[r2SCAN+D3] CsCl-type TlBr [Pm-3m]: bulk modulus = 25 GPa [expt.: bulk modulus 22.47 GPa (CsCl type, single crystal, 293 K, adiabatic, ultrasonic pulse)]
[vdW-DF-cx] Pb5Ge3O11 [P3]: bulk modulus = 38 GPa [expt.: bulk modulus 39.51 GPa (trigonal, single crystal, 298 K, Hill average of single-crystal constants, adiabatic, ultrasonic pulse)]
[r2SCAN+D4] fcc Ir [Fm-3m]: bulk modulus = 389 GPa [expt.: bulk modulus 360 GPa (fcc, powder, 298 K, XRD compression EoS fit)]
[rev-vdW-DF2, Reuss's bound, as under hydrostatic pressure] orthorhombic Rb₂CuCl₄ (rubidium tetrachlorocuprate) [Cmce]: bulk modulus = 17 GPa
[r2SCAN0] skutterudite iridium triarsenide: bulk modulus = 160 GPa [expt.: bulk modulus 150 GPa (skutterudite)]
[HSE] cubic rubidium borohydride [F4̄3m]: bulk modulus = 13 GPa [expt.: RbBH4 (Fm-3m): bulk modulus 14.5 GPa]
[optB86b-vdW] CsCl-type cesium bromide: bulk modulus = 17 GPa [expt.: bulk modulus 16 GPa (cubic, polycrystal, 293 K)]
[revPBE+D3] FeSi-type cobalt monosilicide: bulk modulus = 254 GPa [expt.: bulk modulus 207 GPa]
[rev-vdW-DF2] cubic CaF₂ (calcium fluoride) [Fm3̄m]: bulk modulus = 84 GPa [expt.: bulk modulus 81 GPa (fluorite, isothermal, zero pressure)]
[r2SCAN+rVV10] HoVO4 [I41/amd]: bulk modulus = 153 GPa [expt.: bulk modulus 143 GPa (powder, high-pressure X-ray diffraction in argon)]
[B3LYP, Reuss's bound, as under hydrostatic pressure] rhombohedral CoCO₃ (cobalt carbonate) [R3̄c]: bulk modulus = 116 GPa [expt.: bulk modulus 125 GPa]
[DFT-LDA] hexagonal Ti₂InC [P6₃/mmc]: bulk modulus = 149 GPa [expt.: bulk modulus 148 GPa (MAX phase)]